cubic nickel orthosilicate (#227) (-1.6% biaxial strain parallel to (110)) was studied in Hartree-Fock, where its mean atomic volume equals 9.4 A^3/atom. In experiments on unstrained Ni2SiO4 (Fd-3m), the volume is 9.30 Å³/atom (293 K, diffraction).
Within SevenNet-0 (machine-learned potential), monoclinic ordered FeAl$_{0.5}$Ga$_{1.5}$ (#5) (remark: doubtful: it relaxed to a cell whose proportions differ from the given one's by over 8%) is found to have a transverse wave speed c$_T$ in a polycrystalline solid of 2.059 km/s and a Debye temperature from elastic constants of 293.1 K.
orthorhombic GaAl$_2$BAs$_4$ (#38) (keeping the GaAl$_2$BP$_4$ lattice) was studied in WC, where its calculated minimum vertical band gap equals 0.361 eV.
Within r2SCAN+rVV10, Ti3Pt3Ge2C (I-4m2) is found to have a formation energy from the elements of -0.47 eV/atom.
Within r²SCAN, PbPtO4 (I4_1md) (remark: doubtful) is found to have a m$_h$* (harmonic average over directions) of 2.433 m_0.
Ag2GeSiSe4 (Fmm2) was studied in r²SCAN (remark: without LO-TO splitting), where its highest Γ-point phonon frequency equals 420 cm-1.
Within r2SCAN+SOC, BaPtIrGe2 (I-4m2) is found to have a formation energy from the elements of -0.70 eV/atom.
hexagonal HfZrZn (#194) was studied in r2SCAN+rVV10, where its density of states N(E) averaged over approximately E$_F$ ± 0.2 eV equals 1.186 states/eV per atom.
Gd2BiO2 (I4/mmm) (-0.5% uniaxial strain along [001]) was studied in PBEsol+U, where its magnetic moment per atom equals 2.80 μ_B/atom.
Within mBJ, Li2NaTa3O9 (P-3m1) is found to have a calculated minimum vertical band gap of 3.920 eV.
Within SCAN, orthorhombic Ca$_2$GeP$_2$ (#36) (remark: doubtful: it includes the strain energy of another functional's geometry) is found to have a formation energy from the elements of -0.91 eV/atom.
trigonal Zr$_3$MoIn$_2$C$_2$ (#156) was studied in PBEsol, where its wavenumber of the lowest-lying optical phonon at the Brillouin zone centre (negative if imaginary) equals 64.84 cm-1, its basal-plane ρ$_e$-ph at room temperature equals 22.98 μΩ·cm, its ρ$_{ph}$(300 K) along c equals 88.57 μΩ·cm and its electron mean free path at room temperature equals 15.07 nm.
orthorhombic WAlO$_4$ (#65) (+2.4% biaxial strain parallel to (010)) was studied in rSCAN, where its mean atomic volume equals 10.2 A^3/atom. As measured, unstrained WAlO4 (C2/m) has a volume of 9.78 Å³/atom (diffraction).
hexagonal InGaYP$_3$ (#186) was studied in PET-MAD-S 1.6 (machine-learned potential), where its formation energy from the elements equals -0.63 eV/atom.
Within HSE06, trigonal MgSn$_2$S$_3$ (#164) is found to have a calculated minimum vertical band gap of 0.587 eV.
Within r²SCAN, tetragonal MgAgZn$_2$ (#119) is found to have a mean atomic volume of 16.1 A^3/atom.
Within B3LYP, FrCsPb2F6 (Fm-3m) (-2.4% biaxial strain in the (111) plane) (remark: without LO-TO splitting) is found to have a highest Γ-point phonon frequency of 416 cm-1.
RbBa2TaO5 (Immm) was studied in r²SCAN (remark: doubtful), where its electron band mass equals 1.30 m_0.
B2Al2NAsP2 (C2) was studied in LDA (remark: doubtful: it includes the strain energy of another functional's geometry), where its enthalpy of mixing ΔH$_{mix}$ from the C2 end members B$_2$Al$_2$NP$_3$ and B$_2$Al$_2$NAs$_3$ equals -19.61 meV per atom.
Within PBEsol+DMFT, tetragonal Co$_2$PdPt$_5$ (#139) is found to have a largest screened d-shell local moment in the paramagnetic phase of 1.780 Bohr magnetons, a largest instantaneous d-shell magnetic moment of 1.991 Bohr magnetons and a quasiparticle mass renormalisation of 3.790.
Within r²SCAN, orthorhombic SrMg$_2$Zr$_2$O$_7$ (#44) is found to have a crystallographic density D$_x$ of 4.717 g cm⁻³, an average distance from each atom to its closest neighbor of 2.139 Å, a lattice parameter a of 4.162 Å, a length of lattice vector b of 17.50 Å, a c of 4.162 Å and a mean bond length between the Zr site and its 5 nearest neighbours of 2.074 Å.
cubic LiTaIrAl (#216) (+3% biaxial strain parallel to (001)) was studied in HSE06, where its calculated minimum vertical band gap equals 1.797 eV.
Within HSE06, rhombohedral zinc silicon nitride (#166) is found to have a calculated E$_{gap}$ of 3.71 eV.
Within PBEsol, tetragonal ordered Si$_{0.75}$Ge$_{0.25}$O$_2$ (#81) is found to have a mean high-frequency relative permittivity of 2.381, a static refractive index n(0) averaged over directions of 1.543 and an optical birefringence (extraordinary minus ordinary) of 0.011.
hexagonal YMnPb (#194) was studied in PBEsol, where its formation energy from the elements equals -0.10 eV/atom.
orthorhombic RbKAu$_2$SeS (#38) was studied in PBEsol (remark: without LO-TO splitting), where its highest Γ-point phonon frequency equals 328 cm-1.
kesterite-type copper zinc germanium selenide was studied in PBEsol (remark: without LO-TO splitting), where its highest Γ-point phonon frequency equals 252 cm-1.
trigonal potassium indium tungstate (#164) was studied in PET-OMat-S (machine-learned potential), where its shear modulus (VRH average) equals 17.30 GPa, its Young's modulus E in the Hill approximation equals 43.64 GPa, its elastic tensor component C$_{11}$ equals 81.74 GPa, its elastic tensor component C$_{12}$ equals 36.46 GPa, its elastic tensor component C$_{13}$ equals 12.64 GPa and its elastic tensor component C$_{33}$ equals 30.67 GPa.
CdGa4P4Se (R3m) was studied in r²SCAN, where its wavenumber of the lowest-lying optical phonon at the Brillouin zone centre (negative if imaginary) equals 37.36 cm-1 and its κ$_{lat}$ ⊥ c at room temperature equals 19.48 W/(m·K).
hexagonal close-packed aluminum was studied in HSE06, where its mean atomic volume equals 16.5 A^3/atom. As measured, Al (Fm-3m) has a volume of 16.41 Å³/atom (diffraction).
Within r²SCAN, tetragonal CsNaLiTaS$_4$ (#82) is found to have an electron band mass of 1.33 m_0.
Within LDA, trigonal MgHg$_5$S$_3$Se$_3$ (#156) is found to have a mean atomic volume of 26.1 A^3/atom.